Computed values

## GeSiO4 (Cmmm), +1.5% shear strain between [001] and [010]
DFT-LDA results
lowest ω_opt(Γ) (< 0 if imaginary): 181.4 1/cm
average electronic part of the relative permittivity: 3.842
direction-averaged n(0): 1.960

## Hf4Ge3Sn (R3m)
DFT (PBE) results
formation enthalpy: -0.41 eV/atom

## CoPdOS (R3m)
LAK results
atomic volume: 13.8 Å3/atom

## ordered AlTe0.25Se0.5S0.25 (P3m1), using the Ga4TeSe2S cell parameters
MACE-MPA-0+D3(BJ) (machine-learned potential) results
elastic stiffness c44: 9.75 GPa
Poisson's ratio νH in the Hill approximation: 0.283

## potassium calcium fluoride (KCaF3) (Pm-3m)
DFT (PBEsol) results
modulus of rigidity (Hill average): 26.74 GPa
Young's modulus E in the Hill approximation: 68.69 GPa
elastic stiffness c11: 121.0 GPa
elastic stiffness c12: 19.18 GPa
elastic stiffness c44: 16.84 GPa

## CrTaTe4 (P-6m2)
DFT-LDA results
net magnetization: 0.00 Bohr magnetons per atom

## GaAs (Fm-3m), on the lattice of InAs
GFN1-xTB (tight binding) results
K0: 70 GPa
experiment: unstrained GaAs (cubic, F-43m): bulk modulus = 75 GPa

## V3Ga3N8 (P-6), ε_[11-20] = +0.8%, uniaxial
r2SCAN meta-GGA results
calculated direct gap Eg,dir: 0.752 eV

## Ga2NP (P3m1), +1.5% isotropic strain within the (0001) plane
r²SCAN+rVV10 results
D(EF): 0.068 states/eV per atom

## WMoS4 (P-6m2), +3% biaxial strain in the (0001) plane
GW (G0W0 from PBE) results
calculated band gap: 0.95 eV
experiment: unstrained WMoS4 (alloy, P63/mmc): band gap = 1.4 eV (photoluminescence at ambient conditions)

## Pd3Co (P4/mmm)
EAM (force field) results
atomic volume: 14.2 Å3/atom

## Co2CSe (Pmn21)
MS2 results
electronic DOS in a window of about ±0.2 eV centered on the Fermi energy: 0.639 states/eV per atom